SnWO5 (Pm), +1% biaxial strain in the (001) plane; PBEsol; atomic volume 13.9 Å³ per atom
Al3NPSb (P3m1), +3% uniaxial strain along [11-20], other dimensions held; PBEsol; average DOS within approximately ±0.2 eV of the Fermi level 0.255 states/eV per atom; E$_{strained}$ − E$_{unstrained}$ 4.506 meV per atom; σ (uniaxial, tension positive) 2.743 GPa
WMoS4 (Pm), -2.4% biaxial strain in the (001) plane; PBE+D3(BJ); a-axis lattice constant 5.548 angstrom; cell parameter along the b axis 3.109 angstrom; unit-cell parameter c 12.04 angstrom; ρ 6.568 g/cc; mean NN distance 2.400 angstrom; smallest first-neighbour distance of tungsten 2.382 angstrom
La$_5$YO$_9$ (Cm), biaxially strained by -2.4% in the (010) plane; PBEsol; a-axis lattice constant 19.58 angstrom; cell parameter along the b axis 3.967 angstrom; unit-cell parameter c 5.849 angstrom; ρ 6.777 g/cc; mean NN distance 2.334 angstrom; smallest first-neighbour distance of oxygen 2.206 angstrom
In$_2$AlGaO$_6$ (R3), -3% biaxial strain parallel to (0001), zero out-of-plane strain; PET-MAD-S 1.6 (machine-learned potential); E$_{strained}$ − E$_{unstrained}$ 33.59 meV per atom; average of the two in-plane principal stresses (tension taken as positive) -18.20 GPa
Pb$_3$TeO$_6$ (Cmcm); LAK (remark: doubtful: it includes the strain energy of another functional's geometry); E$_{form}$ -1.27 eV atom⁻¹
ScInN2 (R-3m); r²SCAN (remark: doubtful: it includes the strain energy of another functional's geometry); E$_{form}$ -1.05 eV atom⁻¹
LaBa2Cu3O7 (Pmmm); PBE (remark: doubtful); average DOS within approximately ±0.4 eV of the Fermi level 0.336 states/eV per atom
In$_2$NSb (R3m); PBEsol; average DOS within approximately ±0.2 eV of the Fermi level 0.358 states/eV per atom
HfTiO4 (P21212), -2% biaxial strain in the (001) plane; PET-OMat-S (machine-learned potential); E$_{strained}$ − E$_{unstrained}$ 9.423 meV per atom; average of the two in-plane principal stresses (tension taken as positive) -6.559 GPa
TiVO$_3$ (R3c), external pressure of 5 GPa; PBEsol; a-axis lattice constant 4.893 angstrom; unit-cell parameter c 13.95 angstrom; ρ 5.057 g/cc; mean NN distance 1.957 angstrom; mean distance d$_{avg}$ of the 6 nearest atoms from the V site 1.985 angstrom
corundum-type indium(III) oxide, [1$\bar{1}$00], [0001] shear strain component = +4.5%; r2SCAN+D3(BJ); E$_{strained}$ − E$_{unstrained}$ 5.321 meV per atom; shear stress τ 2.964 GPa
lithium arsenide (Li$_3$As) (P6$_3$/mmc), keeping the Li$_3$Sb lattice; PET-OMAD-S (machine-learned potential); bulk elastic modulus 15 GPa
YSc2In2N5 (R3m), -1% biaxial strain in the (0001) plane; PET-MAD-S 1.6 (machine-learned potential); atomic volume 12.3 Å³ per atom
Zr4CN3 (Cmmm); MACE-MPA-0 (machine-learned potential); atomic volume 12.4 Å³ per atom
Ti2Mo2SeTe7 (P3m1), on the lattice of W2Mo2SeTe7; PBE; average DOS within approximately ±0.4 eV of the Fermi level 0.555 states/eV per atom
HfZr$_2$Ti$_2$N$_5$ (R$\bar{3}$m), under uniaxial strain of +2% in the [0001] direction; PET-OMAD-S (machine-learned potential); atomic volume 10.8 Å³ per atom
Na2Mn2PAs (P4mm); MACE-MPA-0 (machine-learned potential) (remark: doubtful: it relaxed to a cell whose proportions differ from the given one's by over 8%; without LO-TO splitting); highest Γ-point phonon frequency 308 cm⁻¹
HfIr$_2$NiSi$_4$ (Pm); PET-OMat-S (machine-learned potential) (remark: without LO-TO splitting); highest Γ-point phonon frequency 390 cm⁻¹
Fe$_4$Co$_3$Pd (Im$\bar{3}$m); EAM (force field); bulk elastic modulus 185 GPa
LiAuI4 (P21/c), +0.5% biaxial strain in the (001) plane; PET-OMAD-S+D3(BJ) (machine-learned potential); atomic volume 29.4 Å³ per atom [measured: unstrained LiAuI4 (P21/c): volume = 33.09 Å³/atom (diffraction)]
lead(II) iodide (PbI$_2$), isolated sheet; LDA; effective mass of electrons 0.24 m0
InAlAsSb (Pmm2), biaxially strained by -3% in the (100) plane; PET-OMAD-S (machine-learned potential); E$_{strained}$ − E$_{unstrained}$ 14.84 meV per atom; average of the two in-plane principal stresses (tension taken as positive) -2.791 GPa
CuO (P4/nmm); LDA; average DOS within approximately ±0.2 eV of the Fermi level 0.487 states/eV per atom; Fermi velocity averaged over the Fermi surface 4.827 10⁵ m/s; relative energy vs. the I4/mmm polymorph 96.28 meV per atom